Computed values

EAM (force field) run on AuZrMg (P4/nmm) finished: frequency of the lowest Γ-point optical mode (negative values denote imaginary frequencies) = 60.70 cm⁻¹
HSE06 run on RuNb3Hf2N6 (Amm2) finished: computed Eg = 0.00 eV
LDA run on As2S2Se (R-3m), -0.75% biaxial strain in the (0001) plane finished: computed Eg^dir = 0.967 eV
PBEsol run on Ga8Ni3CoCa4 (Cm), on the lattice of Ba4CoNi3Ga8 finished: N(E) within ~0.4 eV of EF = 0.609 states/eV per atom
MACE-MPA-0 (machine-learned potential) run on MoCo4Nb (C2/m) (remark: without LO-TO splitting) finished: ω_max(Γ) = 213 cm⁻¹
PBEsol run on disodium hexafluoroiridate (P-31m), at 15 GPa finished: N(E) within ~0.2 eV of EF = 0.745 states/eV per atom, spin polarization ratio near the Fermi energy = -98.77 %, largest single-site spin moment (m_max) = 0.474 μB
EAM (force field) run on NiPtCoFe (Pmmm), +1% biaxial strain in the (001) plane finished: energy relative to the unstrained structure = 0.816 meV atom⁻¹, ⟨σ∥⟩ (tension positive) = 1.061 GPa
r2SCAN run on Ta6CAs5 (Amm2) finished: average volume per atom = 17.3 A^3/atom
B3PW91 run on CdZn3Se4 (I-42m) finished: computed Eg = 2.28 eV [expt.: CdZn3Se4 (alloy, F-43m): band gap 2.46 eV (film, 15 K, photoluminescence)]
rev-vdW-DF2 run on magnesium metagermanate (P21/m), +3% uniaxial strain along [010] finished: energy relative to the unstrained structure = 8.446 meV atom⁻¹, uniaxial stress σ (positive in tension) = 7.429 GPa
GFN1-xTB (tight binding) run on InB4N5 (Imm2) (remark: doubtful: it relaxed to a cell whose proportions differ from the given one's by over 8%; without LO-TO splitting) finished: ω_max(Γ) = 1035 cm⁻¹
LDA run on Nb4Ga2BC (P312) (remark: doubtful: it includes the strain energy of another functional's geometry) finished: ΔEf = -0.57 eV atom⁻¹
PBEsol run on MgGaAlO4 (R3m) (remark: doubtful) finished: direction-averaged hole mass mh (harmonic mean) = 1.041 mₑ
PBEsol run on AlGa2B2As5 (Cm), +1% biaxial strain in the (010) plane (remark: doubtful: the gap is so narrow that the bands may be inverted) finished: direction-averaged hole mass mh (harmonic mean) = 0.319 mₑ
r2SCAN run on PtTa2 (I4/mcm) finished: theoretical density = 17.51 g/cc, mean nearest-neighbor separation = 2.690 Å, a-axis length = 6.396 Å, cell length c = 5.164 Å, ⟨dNN⟩ (Pt site, 10-fold coordination) = 2.712 Å
r2SCAN run on Al3Ga2Sc3P8 (Cmm2), -0.8% biaxial strain in the (001) plane finished: computed Eg = 1.11 eV
PBEsol run on dinickel phosphide (I4/mcm), on the lattice of Ni2B finished: N(E) within ~0.2 eV of EF = 0.287 states/eV per atom
MACE-MPA-0 (machine-learned potential) run on Mn2EuLaO6 (P4/mmm) finished: average volume per atom = 12.1 A^3/atom
r2SCAN run on RhTa (Pmma) finished: theoretical density = 15.08 g/cc, mean nearest-neighbor separation = 2.746 Å, a-axis length = 13.70 Å, lattice parameter b = 2.848 Å, cell length c = 4.806 Å, ⟨dNN⟩ (Ta site, 12-fold coordination) = 2.812 Å
PBEsol run on Cd2Hg8SeS5Te4 (Cm), on the lattice of Pb8Cd2SeS5Te4 finished: N(E) within ~0.4 eV of EF = 0.250 states/eV per atom
MACE-MPA-0 (machine-learned potential) run on In3CdBi (P21/m) (remark: doubtful) finished: ΔEf = 0.02 eV atom⁻¹
rVV10 run on C2H12B2N2 (P21/c) finished: average volume per atom = 7.2 A^3/atom [expt.: volume 7.55 Å³/atom (100 K, diffraction)]
rev-vdW-DF2 run on AuNiCr2 (P4/mmm), +2.4% uniaxial strain along [110], other dimensions held finished: net magnetic moment μ = 0.00 Bohr magnetons per atom
PBEsol run on Rh4Pt (R-3m) finished: N(E) within ~0.2 eV of EF = 1.371 states/eV per atom
r2SCAN run on Cu3Zn4 (I4/mmm), -3% uniaxial strain along [110] (remark: doubtful) finished: energy relative to the unstrained structure = 3.897 meV atom⁻¹
HSE06 run on Os4Sr2GeP3 (Amm2), at 12 GPa finished: computed Eg = 0.00 eV
PET-MAD-S 1.6 (machine-learned potential) run on hexagonal zirconium(II) oxide, +1.5% biaxial strain in the (0001) plane finished: average volume per atom = 13.2 A^3/atom [expt.: unstrained ZrO (Fm-3m): volume 12.33 Å³/atom (diffraction)]
r2SCAN run on MnNaSi2O6 clinopyroxene, spins alternating (001) planes finished: theoretical density = 3.603 g/cc, mean nearest-neighbor separation = 1.716 Å [expt.: MnNaSi2O6 (clinopyroxene, C2/c): density 3.51 g/cm³]
PET-OMAD-S+D3(BJ) (machine-learned potential) run on digallium trisulfide (R-3m), at 3 GPa finished: average volume per atom = 16.7 A^3/atom [expt.: Ga2S3 (Cc) at ambient pressure: volume 21.34 Å³/atom (294 K, diffraction)]
PBEsol run on NiRu4Co5 (P3m1) finished: theoretical density = 10.78 g/cc, mean nearest-neighbor separation = 2.475 Å, a-axis length = 2.595 Å, cell length c = 20.02 Å, ⟨dNN⟩ (Ru site, 12-fold coordination) = 2.567 Å
LDA run on Bi3Pb7O2 (I4/mmm) (remark: doubtful) finished: N(E) within ~0.4 eV of EF = 0.330 states/eV per atom
r2SCAN-L run on Hf2Zr2C2SeS (P3m1), P3m1 order with 5% unlike pairs (remark: doubtful: it includes the strain energy of another functional's geometry) finished: configurational energy relative to the ordered P-6m2 structure containing 32% unlike pairs = 3.827 meV atom⁻¹